DFT-PBEsol gives triclinic ScKGeBr₃Cl₃ [P1] a formation energy of -1.62 eV/atom.
DFT-HSE06 predicts that trigonal ordered Zr₀.₅Ti₀.₅O [P321] has a volume of 11.5 Å³/atom.
DFT (LDA) gives tetragonal Rb₂GeF₄Br₂ [I4/mmm] a volume of 22.5 Å³/atom.
GW (G0W0 from r2SCAN) predicts that rhombohedral MgCN₂ [R3̄m] (+0.5% strain applied along the [0001] axis) has a calculated smallest direct gap of 6.767 eV.
DFT-HSE06 gives tetragonal NiMoZrHf [P4mm] (remark: without LO-TO splitting) a highest zone-center phonon frequency of 223 cm-1.
vdW-DF3-opt1 gives tetragonal InK₂H₅ [P4/mmm] a volume of 17.0 Å³/atom.
In the lab, In0.5Al0.5P (alloy, F-43m) shows a smallest direct gap of 2.69 eV (film, 5 K). M11 predicts that rhombohedral ordered In₀.₅Al₀.₅P [R3m] (under biaxial strain of +2% in the (112̄0) plane) has a calculated band gap of 6.64 eV.
DFT-r2SCAN gives SnCdZnO3 [P-3m1] a formation energy of -1.09 eV/atom.
DFT-HSE06 gives hexagonal CdTe (+0.5% strain applied along the [0001] axis) a lowest optical phonon at the zone centre (negative if imaginary) of 30.68 cm⁻¹.
DFT-r2SCAN gives InAl3As3P [Pm] a volume of 23.5 Å³/atom.
DFT-PBEsol gives orthorhombic Pt₃Ru [Pmmm] a density of states within about 0.2 eV of the Fermi level of 1.304 states/eV per atom, a shear modulus (Hill average) of 126.0 GPa, a Young's modulus (Hill average) of 332.1 GPa, a Poisson's ratio (Hill average) of 0.318, a longitudinal speed of sound in a polycrystal of 4.916 km/s and a transverse speed of sound in a polycrystal of 2.538 km/s.
DFT-PBEsol predicts that rhombohedral BiGaZn₂O₆ [R3] has an elastic constant C33 of 235.8 GPa, an elastic constant C44 of 58.78 GPa, a Poisson's ratio (Hill average) of 0.328, a longitudinal speed of sound in a polycrystal of 5.864 km/s, a transverse speed of sound in a polycrystal of 2.965 km/s and an elastic Debye temperature of 444.2 K.